Simulation summary

Task: estimate the GW (G0W0 from PBE) result for wurtzite zinc telluride.
Answer: computed band gap 2.31 eV
Experiment gives ZnTe (P63mc) a band gap of 2.3 eV (nanostructure, micro-photoluminescence of single nanowires at room temperature).

Task: estimate the PBEsol result for half-Heusler MgAuSn.
Answer: second-order elastic constant C44 34.96 GPa, ν_VRH 0.327, isotropic aggregate VP 3.727 km/s, transverse wave speed cT in a polycrystalline solid 1.891 km/s and θD^el 225.2 K

Q: What does r²SCAN give for MoRuCo₂ (P4/mmm, No. 123) (at the lattice parameters of TaRuCo₂) (remark: doubtful)?
A: The Drude plasma energy ħω_p averaged over directions is 5.162 eV, the basal-plane Drude plasma energy ħω_p is 5.134 eV, the unscreened plasma frequency along c is 5.216 eV, the direction-averaged ρλ is 9.246 10⁻¹⁶ Ω m², the product of resistivity and electron mean free path in the ab plane is 9.215 10⁻¹⁶ Ω m² and the (ρλ)_c is 9.311 10⁻¹⁶ Ω m².

Task: estimate the RPBE result for A15 Ti₃Hg (Pm-3n, No. 223).
Answer: formation enthalpy -0.21 eV per atom

Q: What does r²SCAN give for LaPb₃ (Pm-3m, No. 221)?
A: The density of states within about 0.4 eV of the Fermi energy is 0.581 states/eV per atom.

Q: What does PBEsol give for half-Heusler ScAuSn (F-43m)?
A: The isotropic aggregate VP is 4.313 km/s, the transverse wave speed cT in a polycrystalline solid is 2.346 km/s and the θD^el is 277.9 K.

Q: What does revPBE give for PtAuCu₆ (Fm-3m, No. 225) (remark: doubtful: it includes the strain energy of another functional's geometry)?
A: The mixing energy relative to AuCu₃ and PtCu₃ in the Pm-3m structure is -11.77 meV/atom.

Q: What does PBEsol give for TiO2(B) (C2/m)?
A: The formation enthalpy is -3.16 eV per atom.
When TiO2 (phase not stated) is measured, the formation enthalpy is -939.7 kJ/mol (298.15 K).

Task: estimate the PBEsol result for rhombohedral LaAlO3 (R-3c) (remark: without LO-TO splitting).
Answer: maximum zone-center phonon frequency (no LO-TO splitting) 755 1/cm

Q: What does PBEsol give for Mg3PbSe4 (P-43m) (on the lattice of Mg3HgSe4)?
A: The nearest-neighbor distance averaged over all atoms is 2.561 Å and the mean distance d_avg of the 4 nearest atoms from the Pb site is 2.832 Å.

Task: estimate the PBEsol result for Heusler LuNi₂Sn.
Answer: D_calc 10.86 g/cm³, nearest-neighbor distance averaged over all atoms 2.733 Å, unit cell dimension a 6.311 Å and mean distance d_avg of the 8 nearest atoms from the Lu site 2.733 Å
In experiments on it, a = 6.345 Å (diffraction).

Q: What does PBEsol give for BeCdSeTe (Pmm2, No. 25)?
A: The incompressibility is 56 GPa.

Task: estimate the PBE result for spinel magnesium thioaluminate.
Answer: formation enthalpy -1.32 eV per atom

Task: estimate the PET-OMAD-S (machine-learned potential) result for wurtzite gallium(III) nitride (P6₃mc, No. 186).
Answer: modulus of rigidity (Hill average) 102.4 GPa, isotropic Young's modulus in the Voigt–Reuss–Hill (VRH) scheme 258.8 GPa, second-order elastic constant C11 333.5 GPa, second-order elastic constant C12 130.2 GPa, second-order elastic constant C13 86.33 GPa and second-order elastic constant C33 366.8 GPa
Experimentally, it has a shear modulus of 123 GPa (isotropic average of measured elastic constants), a Young's modulus of 323 GPa (single crystal, 298 K), a C11 of 390 GPa (single crystal, 300 K), a C12 of 145 GPa (wurtzite, single crystal, bulk), a C13 of 110 GPa (wurtzite, 298 K) and a C33 of 398 GPa (wurtzite, single crystal, bulk).

Q: What does PET-OMAD-S (machine-learned potential) give for titanium trialuminide (TiAl₃) (P4/mmm, No. 123)?
A: The atomic volume is 16.0 Å^3/atom.

Q: What does PBEsol give for dizirconium silicide (Zr₂Si) (I4/mcm, No. 140)?
A: The formation enthalpy is -0.85 eV per atom.
Experiment gives it a formation enthalpy of -210 kJ/mol (298 K).